amorphous In-Ga-Zn-O (In:Ga:Zn = 1:3:2), O atom (bonded to 2 Ga and 1 Zn; 2.57 Å from the defect) at an O vacancy holding one H (charge +1; as H on metal; the missing O was bonded to 2 In, 1 Ga and 1 Zn; nearest metals Ga at 1.7 Å, In at 2.1 Å, In at 2.6 Å, Zn at 2.6 Å and Ga at 3.7 Å) / LAK on r2SCAN geometries (remark: such values missed their lab check; a learned potential made the glass) / C_Q(¹⁷O) 4.08 MHz
Ag2ScAl (space group Fm-3m) / PBEsol / a-axis length 6.5106 Å; vs measured: a = 6.564 Å (diffraction)
gas-phase reaction LaCl3(AsH3) → LaCl3 + AsH3 / PBE0-D3(BJ) / length of the La-As bond to the dissociating ligand before dissociation 3.171 Å / cumulative Wiberg-Mayer bond order of the leaving ligand to the remaining fragment 0.43 / relaxed force constant (1/compliance constant) of the scissile bond 37 N/m / Σq_Bader over the atoms of the leaving ligand, reactant state 0.10 e / electronic dissociation energy to frozen fragments 68 kJ mol⁻¹
cubic Al3Sc (space group Pm-3m), free-standing (110) slab, 0.72 nm thick,, thickness 5 atomic layers, two Al-terminated surfaces, plus an ordered top-side H adlayer, areal density 4.2 at./nm², T = 300 K, I ∥ [001] / RPBE on rescaled r2SCAN geometries (remark: not checked against measurements) / ballistic conductance per unit width for a Fermi level shift of -0.2 eV 5.72 G₀/nm / ballistic conductance per unit width for a Fermi level shift of -0.1 eV 6.20 G₀/nm / ballistic conductance per unit width for a Fermi level shift of +0.1 eV 6.70 G₀/nm / ballistic conductance per unit width for a Fermi level shift of +0.2 eV 6.51 G₀/nm
the gas-phase reaction Hf(NHtBu)4 → Hf(NH2)(NHtBu)3 + Me2C=CH2 / PBE0-D3(BJ) (remark: not checked against measurements) / enthalpy of activation at 298 K (one step) 281.5 kJ mol⁻¹ / entropy change from reactants to transition state at 298 K and 1 bar, one step 2 J/(mol K)
Si, Si–Ge defect pair (Si_{i}–Ge_{Si}), charge +1, spin 1/2, about Cs symmetry, nucleus: Si with 4 Si at 2.35 to 2.37 Å, 4.47 Å from the atom with the most spin / DD-PBE0 on HSE06 geometries (remark: this charge is never the stable one; the isotropic part lacks core polarization) / ²⁹Si isotropic hyperfine coupling constant -59.4 MHz / ²⁹Si anisotropic HFCC A_aniso (A∥ = A_iso + 2A_aniso) -2.01 MHz
isolated slab with 8 metal-atom layers built from bulk ferroelectric Pca21 ZrO2 in the (011) orientation, polar c direction, ε∥ = -3% (biaxial), each 36 Å² cell carrying 1 extra OH⁻ on its positive surface and 1 extra H⁺ on its negative surface / LDA on r2SCAN+rVV10 geometries (remark: not checked against measurements; it may have no barrier to the lower form; sensitive to the arrangement of H; only metastable) / vacuum level difference between the polar faces (positive minus negative) 0.81 eV
tetragonal (P42/nmc) HfO2 with Ti on 6.25% of the cation sites, clamped to the polar phase's (111) plane at -1% biaxial strain, in its own lowest orientation, one quasi-random Hf30Ti2O64 cell / PBEsol (remark: the same calculation in r2SCAN+rVV10 missed its lab check; the tetragonal cell is distorted, and is tetragonal only on average) / energy relative to the polar orthorhombic Pca2_1 film 43.9 meV per formula unit
gas-phase reaction SiMe3(OMe) + NH3 → SiMe2(NH2)(OMe) + CH4 / transition-state theory on PBE0-D3(BJ) (remark: not checked against measurements; the barrier from the reactants' complex may be much higher) / base-10 logarithm of the per-molecule reaction rate in s⁻¹ at 200 °C and p(co-reactant) = 100 Pa -18.6 / base-10 logarithm of the per-molecule reaction rate in s⁻¹ at 300 °C and p(co-reactant) = 100 Pa -15.0 / base-10 logarithm of the per-molecule reaction rate in s⁻¹ at 400 °C and p(co-reactant) = 100 Pa -12.4
amorphous In-Ga-Zn-O (In:Ga:Zn = 3:1:2), O atom (bonded to 3 In and 1 Zn; 3.32 Å from the defect) at an O vacancy holding one H (charge +1; as H on metal; the missing O was bonded to 3 In and 1 Zn; nearest metals Zn at 1.7 Å, In at 2.2 Å, In at 2.5 Å, In at 2.6 Å and In at 3.4 Å) / r2SCAN (remark: such values missed their lab check; a learned potential made the glass; includes a lasting rearrangement of the glass) / C_Q(¹⁷O) -1.34 MHz / electric field gradient asymmetry parameter 0.36
amorphous InGaZnO4 of low density (5.53 g/cm³), O atom (of a hydroxyl; neighbours Zn at 2.09 Å (which has 4 O), In at 2.11 Å (5 O), In at 2.27 Å (5 O); H at 0.970 Å; 0.97 Å from the defect) at an O vacancy holding two H (charge +2; as one H on metal and a hydroxyl; the missing O was bonded to 1 In, 1 Ga and 1 Zn; nearest metals Zn at 1.9 Å, In at 2.1 Å, Ga at 2.7 Å, Zn at 3.4 Å and Zn at 3.4 Å) / HSE06 ΔSCF on r2SCAN geometries (remark: a learned potential made the glass; without the cell's charged background, about 0.2 eV higher per unit of positive charge) / O 1s chemical shift in binding energy, referenced to the average of all O sites in the defect-free film 1.99 eV
amorphous In-Ga-Zn-O (In:Ga:Zn = 2:3:1), Zn atom (bonded to 4 O; 3.22 Å from the defect) at interstitial H (charge -1; as H on metal; nearest metals Zn at 1.6 Å, Ga at 2.6 Å, Ga at 2.7 Å, Ga at 3.1 Å and Ga at 3.1 Å) / LAK on r2SCAN geometries (remark: such values missed their lab check; a learned potential made the glass; usually not the lowest form at this charge) / ⁶⁷Zn NMR quadrupolar coupling parameter C_Q -18.2 MHz
the aqueous reaction H2O + GeH2(OH)(GeH3) → H2 + GeH(OH)2(GeH3), undissociated molecules at 1 mol/L in pure water, no explicit solvent / PBE0-D3(BJ)/SMD//B3LYP-D4 (remark: checked against only a few measurements) / Gibbs free energy change for the reaction at 25 °C -15.1 kJ mol⁻¹
Si0.5Ge0.5(100)-(2×1), with one H on each dimer atom, then modified (H replaced by F: 0.8 per nm²), recoil ejection of F from the surface, 6.773 eV F recoil perpendicular to and away from the surface, site 0.06 Å below the outermost atom, 1 F–Si surface bond, cell area 1.22 nm², 0 K, one run / r2SCAN molecular dynamics / fluorine height increase Δh at 6.77 fs 0.53 Å / fluorine height increase Δh at 14.83 fs 1.06 Å / fluorine height increase Δh at 23.83 fs 1.54 Å / fluorine height increase Δh at 35.83 fs 2.05 Å / fluorine height increase Δh at 49.33 fs 2.53 Å / fluorine height increase Δh at 64.33 fs 3.00 Å
amorphous SiO2 with 2.1 OSiMe3 and 2.1 OH per nm², surface Si atom (bonded to O and 2 C, and to F of the adsorbate; 1.3 Å below the adsorbate-free surface's top heavy atom) beside reacted MoF6 (split into CH3F5Mo (with CH3 from the slab, with no bond to the surface) and F (on Si)), adsorbed at a surface density of 0.69 × 10¹⁴ per cm² / HSE06 ΔSCF on r2SCAN+rVV10 geometries (remark: its lab check passed, but had no case like this; one small patch, and a learned potential made the glass; the surface is metastable, as it has a lower form; other products may be lower) / Si 2p3/2 XPS binding energy referred to the vacuum level of the surface before adsorption and calibrated to a single measured peak 107.13 eV / binding energy offset of the silicon 2p3/2 photoemission peak from the substrate's own peak -1.29 eV
shorted metal-ferroelectric-metal structure of Pca2_1 Hf0.5Zr0.5O2(001) with Mo(110) as top and bottom electrodes, abrupt-interface single-domain slab with 8 cation planes, ordered cation arrangement, film lattice imposed in plane on bcc Mo, zero of polarization at cubic fluorite, 1/2 N inserted at the top interface per topmost cation, P toward the bottom electrode / PBEsol on r2SCAN+rVV10 geometries (remark: not checked against measurements) / shift in the top-electrode electron injection barrier, referenced to the stoichiometric interface -0.12 eV